First-principles data

According to mBEEF, SrPd2P4 in I4/mmm has a theoretical bandgap of 0.0 eV.
According to DFT-PBEsol, Al substituting for Si in MgPtSi in Pnma (1 in 16) has a substitution energy of -0.2 eV.
According to DFT-r2SCAN, a Ge dopant on a Ga site (Ge_Ga) (site 3 of 3) in Ga3Al3P4As2 in #8 (1 in 9) has an a of 14.53 angstrom, a b-axis length of 3.901 angstrom, a c-axis length of 9.351 angstrom, an average bond length at the dopant site (4 nearest neighbors) of 2.450 angstrom and a relative change in mean atomic volume of 0.392 %.
At the DFT-r2SCAN level, Hf2NiC in #63 shows a density of states within about 0.2 eV of the Fermi energy of 0.386 states/eV per atom.
According to HSE06+D3(BJ), a neutral vacant S site (Va_S) (site 2 of 6) in TaWS3Se in #6 (24-atom cell, from the pure elements) (remark: doubtful: it includes the strain energy of another functional's geometry) has an energy of formation of 3.6 eV.
At the HSEsol level, a (010) slab of BeHg5Te6 in #8 (6.7 Å film) shows a theoretical minimum vertical band gap of 1.669 eV.
At the DFT-r2SCAN level, a neutral vacant Al site (Va_Al) (site 1 of 3) in In2Ga2Al3N7 in #160 (42-atom cell, from the pure elements) shows an energy of formation of 8.7 eV.
Experiment gives Si0.2Ge0.8 (hexagonal (lonsdaleite, 2H) random alloy, P63/mmc) a band gap of 0.57 eV (nanostructure, 4 K, photoluminescence). At the HSE06@PBE level, a (100) slab of Ge4Si in #12 (11.5 Å film, hydrogen-capped) shows a theoretical minimum vertical band gap of 1.790 eV.
According to DFT-HSE06, the (100) surface of SrMg2PtSi in I4mm (6.6 Å film) has a work function φ of 3.4 eV.
At the r²SCAN+D3(BJ) level, RbKGeF6 in #156 shows a mean atomic volume of 15 Å³ per atom.
At the mBEEF level, a Ta dopant on a Ge site (Ta_Ge) in β-MoGe2 in #139 (1 in 18) shows a density of states within about 0.4 eV of the Fermi energy of 0.263 states/eV per atom.
At the r²SCAN+SOC level, Nb5Pt in P-1 shows a density of states within about 0.4 eV of the Fermi energy of 0.769 states/eV per atom.